Simulation summary

D022 Mn3Ga [I4/mmm] | r2SCAN | density of states within about 0.2 eV of the Fermi energy 0.544 states/eV per atom | mean carrier speed at the Fermi energy 3.542 10⁵ m/s | spin polarisation near the Fermi level -59.76 % | maximum local spin moment 3.379 μB; vs lab value: ordered moment = 2 μB (powder, for Mn, neutron diffraction)
monoclinic In3AlSb2As2 [C2, no. 5] | PBEsol (remark: doubtful: the gap is so narrow that the bands may be crossed or inverted) | calculated E_g 0.04 eV
monoclinic HfGe3O8 [P2, no. 3] | optB88-vdW | calculated min. direct gap 2.556 eV
open-framework Si (Si24) | HSE03 | calculated E_g 0.92 eV; vs lab value: band gap = 1.29 eV (powder, optical absorption edge)
rhombohedral CdZnTe2 [R-3m, no. 166] | PBEsol | mean atomic volume 24.8 Å^3/atom
B2 CoAl | PBE | formation energy per atom -0.59 eV per atom; vs lab value: formation enthalpy = -26.4 kcal/mol (CsCl type)
orthorhombic BaPbHf2O6 [Pmm2, no. 25], +0.8% uniaxial strain along [001] | PBE (remark: doubtful) | direction-averaged hole mass m_h (harmonic mean) 1.553 m0
MoS2, sheet | PBE | electron affinity χ 4.28 eV